Calculated properties

| Compound | Symmetry | Case | Functional | Result | lab value |
|---|---|---|---|---|---|
| HAlO$_2$ | Cmc2$_1$ | - | MACE-MPA-0+D3(BJ) (machine-learned potential) | mean atomic volume 8.0 Å3/atom | volume 8.16 Å³/atom (diffraction) |
| SnTi$_2$O$_6$ | C2 | Sb$_{\mathrm{Ti}}$, 1 out of 8 | PBEsol | theoretical largest E$_g$ near the Fermi energy 2.242 eV; theoretical occupied-unoccupied gap 0.245 eV | - |